Hf2S3Se3Zr (Cm) by HSE06+D3(BJ) -> theoretical smallest direct gap 1.468 eV
alpha-SeSn (Pnma), [100], [001] shear strain component = +6.75% by HSE06 hybrid DFT -> theoretical smallest direct gap 1.393 eV; vs measured: unstrained SeSn (orthorhombic layered Pmcn, Pnma): smallest direct gap = 1.05 eV (300 K, polarised white-light reflection/transmission)
AlInSe3 (R3m) by PBEsol+D3(BJ) -> theoretical smallest direct gap 1.268 eV
Ca3O6W (Fm-3m), at p = 3 GPa by HSE03 -> theoretical smallest direct gap 4.021 eV
Br2CdO2Sn2 (C2/m) by rev-vdW-DF2 -> theoretical smallest direct gap 1.989 eV
MoO6Sr3 (P2_1/c), at p = 2 GPa by r2SCAN meta-GGA -> theoretical smallest direct gap 2.885 eV
AgSe2Y (P-42_1m) by DFT-LDA -> theoretical smallest direct gap 0.877 eV
cubic double perovskite Ba2O6UZn by HSE06 hybrid DFT -> theoretical smallest direct gap 3.734 eV
ScAgHfSe4 (Imma) by mTASK -> theoretical smallest direct gap 1.185 eV
BaPb2Rb2Te4 (C2/m) by HSE06 hybrid DFT -> theoretical smallest direct gap 1.302 eV
TiSn2S3Se3 (R3), +2% uniaxial strain along [11-20] by HSE06+D3 -> theoretical smallest direct gap 1.283 eV, energy relative to the unstrained cell 2.729 meV/atom, uniaxial stress, positive in tension 1.879 GPa
Pb5Se6Zn (C2/m) by SCAN+rVV10 -> theoretical smallest direct gap 0.872 eV
Cl4KTl (I4_1/a), biaxially strained by +1.5% in the (100) plane by r2SCAN meta-GGA -> theoretical smallest direct gap 2.746 eV
CsAgS3 (C2/c), -1% biaxial strain in the (001) plane by GW (G₀W₀@PBEsol) -> theoretical smallest direct gap 2.961 eV
InAl4P2As3 (Imm2), on the lattice of InGa4P2As3 by DFT-LDA -> theoretical smallest direct gap 0.918 eV
F6Mo (P-31m), at p = 1.5 GPa by r2SCAN+D3(BJ) -> theoretical smallest direct gap 4.417 eV